Compound & Space group & Case & Theory & Result & lab value \\
\hline
Cu₂ZnGeSTe₃ & Cm, #8 & +2.4% biaxial strain in the (001) plane, other dimensions held & GGA-PBEsol & DOS within ~0.2 eV of EF 0.095 states/eV per atom; strain energy Es 10.59 meV per atom; mean in-plane stress (negative in compression) 2.843 GPa & - \\
CsGeSbBr6 & P312 & - & HSE & elastic constant C33 10.88 GPa; elastic constant C44 4.32 GPa; Poisson's ratio (Hill) 0.343; aggregate compressional wave velocity VP 2.100 km s⁻¹; polycrystalline transverse sound velocity 1.028 km s⁻¹; Debye temperature from elastic constants 98.92 K & - \\
LiLa₂RuO₆ & P2₁/c, #14 & +2.4% biaxial strain in the (001) plane & SevenNet-l3i5 (machine-learned potential) & atomic volume 13.1 A^3/atom & unstrained LiLa2RuO6 (P21/c): volume 12.20 Å³/atom (diffraction) \\
FeCu₄S₅ & I4̄, #82 & - & r²SCAN & calculated E_gap 0.00 eV & - \\
SrNi₂P₂ & I4/mmm, #139 & +2.4% biaxial strain in the (110) plane, other dimensions held & HSE & calculated E_gap 0.00 eV & unstrained SrNi2P2 (Immm): band gap 0 eV (a metal, no gap) \\
AgSbS & Pnma, #62 & - & GGA-PBEsol & atomic volume 26.1 A^3/atom & - \\
Pb₂Sn₂SeS₃ & Cmmm, #65 & - & r2SCAN+rVV10+SOC & atomic volume 25.8 A^3/atom & - \\
LaAlHfO5 & C2/c & - & TASK & conduction-band effective mass 2.68 m0 & - \\
A15 Nb₃Al & Pm3̄n, #223 & - & r2SCAN+D3(BJ)-ATM & DOS within ~0.2 eV of EF 1.473 states/eV per atom & - \\
TiSi2-type RuAl₂ & - & -1% biaxial strain in the (001) plane & r²SCAN & largest Ru–ligand distance in the first coordination shell 2.691 angstrom; out-of-plane strain normal to (001) 0.487 % & - \\
Ta₁₁Cr & Cmmm, #65 & +2.4% biaxial strain in the (001) plane & r²SCAN & DOS within ~0.4 eV of EF 1.226 states/eV per atom; strain energy Es 13.66 meV per atom; mean in-plane stress (negative in compression) 5.370 GPa & - \\
SiHI₃ & P6₃, #173 & at 2 GPa & HSE06+D3 & atomic volume 31.6 A^3/atom & - \\
Y3Rh2Pt & P4/mmm & on the lattice of Sc3Rh2Pt & PET-OMAD-S (machine-learned potential) & bulk modulus B0 233 GPa & - \\
FeCoNi2 & I4/mmm & - & r²SCAN & atomic volume 10.9 A^3/atom & - \\
B₂S₃ & P3₁21, #152 & - & r2SCAN+rVV10 & conduction-band effective mass 1.61 m0 & - \\
HfGe₃O₈ & P1̄, #2 & P-1 order with 41% unlike pairs & PET-MAD-S 1.6+D3(BJ) (machine-learned potential) & atomic volume 9.8 A^3/atom & - \\
monoclinic Cu₂GeS₃ & - & - & HSE & strong-absorption onset (α = 10 μm⁻¹) 1.778 eV; optical reflectivity at a wavelength of 589 nm 32.59 %; real refractive index (589 nm) 3.394; imaginary refractive index (589 nm) 0.912; real refractive index (193 nm) 2.401; imaginary refractive index (193 nm) 1.573 & - \\
Ca2LuAgTe4 & P2/m & - & r²SCAN & conduction-band effective mass 0.37 m0 & - \\
PdSi₂ & Fm3̄m, #225 & - & OFR2 & E_f -0.17 eV/atom & - \\
NiZnGe₆N₆ & Fm3̄m, #225 & - & vdW-DF2 & calculated direct gap Eg,dir 0.204 eV & - \\
Ti₈Ru₃Cu₅ & P4mm, #99 & - & optB86b-vdW & DOS within ~0.4 eV of EF 1.020 states/eV per atom & - \\
α-cristobalite SiO₂ & P4₁2₁2, #92 & - & rigid-ion Morse (force field) & bulk modulus B0 17 GPa & bulk modulus 16.4 GPa (α-cristobalite, 298 K, adiabatic) \\
MnFe₃P₄ & Pmm2, #25 & - & r²SCAN & atomic volume 11.1 A^3/atom & - \\
SnH₇N₃O₃ & P2₁/c, #14 & - & r²SCAN & hole effective mass mh* harmonically averaged over directions 2.982 m0 & - \\